Simulation summary

## hexagonal LuCuSn (space group P6<sub>3</sub>mc)
MS0 results
volume: 19.8 Å³ per atom

## tetragonal KCaAs (space group P4/nmm)
PBEsol results
volume: 32.4 Å³ per atom

## orthorhombic ordered Sn<sub>0.125</sub>Ge<sub>0.125</sub>Si<sub>0.75</sub> (space group Pmm2)
MS2 results
volume: 22.0 Å³ per atom

## orthorhombic BaYAgSe<sub>3</sub> (space group Cmcm)
HSE06 results
volume: 27.2 Å³ per atom
experimental value: volume 26.36 Å³/atom (diffraction)

## tetragonal La<sub>4</sub>Ag<sub>2</sub>O (space group I4/mmm)
optB86b-vdW+U results
volume: 26.9 Å³ per atom

## hexagonal Rb<sub>2</sub>CdZnBi<sub>2</sub> (space group P-6m2)
PBEsol0 results
volume: 37.2 Å³ per atom

## trigonal Si<sub>3</sub>C (space group P3m1), under 15 GPa
CHGNet 0.3.0 (machine-learned potential) results
remark: doubtful: it relaxed to a cell whose proportions differ from the given one's by over 8%
volume: 12.5 Å³ per atom

## triclinic Ag<sub>4</sub>Ti<sub>2</sub>S<sub>2</sub>Te<sub>3</sub>Se (space group P1)
HISS results
volume: 27.4 Å³ per atom

## Si2STe2Se (space group Cm)
HSE06+D3 results
volume: 33.2 Å³ per atom

## Ca8AgAu3 (space group P422)
r²SCAN+SOC results
volume: 29.6 Å³ per atom

## orthorhombic ScAlTa<sub>2</sub>O<sub>8</sub> (space group Cmmm)
r²SCAN+rVV10 results
volume: 11.0 Å³ per atom

## Zr2AgCu (space group P4mm)
LAK results
volume: 19.9 Å³ per atom

## tetragonal TiS<sub>2</sub> (titanium disulfide) (space group I4<sub>1</sub>/amd)
vdW-DF-cx results
volume: 18.8 Å³ per atom
experimental value: TiS2 (C2/m): volume 39.12 Å³/atom (diffraction)

## cubic ordered LiCl<sub>0.75</sub>Br<sub>0.25</sub> (space group Pm-3m), +1.2% (001) biaxial strain
PBEsol results
volume: 17.5 Å³ per atom

## YAgZn2 (space group Fm-3m)
PET-OMat-S (machine-learned potential) results
volume: 18.8 Å³ per atom

## Ti3Sn (space group Pm-3m)
OFR2 results
volume: 17.6 Å³ per atom